Simulation summary

FeCuLuBaO5 (space group P4mm), uniaxial [110] strain of +1.5% by PBEsol (remark: not the ground state) => volume per atom 12.3 Å³ per atom [experimental value: unstrained FeCuLuBaO5 (P4mm): volume 12.58 Å³/atom (diffraction)]